Gd2Mo2C3 (C2/m): theory against experiment

Volume: experiment: 15.07 Å³/atom (293 K, diffraction) | calculated: DFT-r2SCAN 15.12 Å³/atom; DFT-PBE 15.16 Å³/atom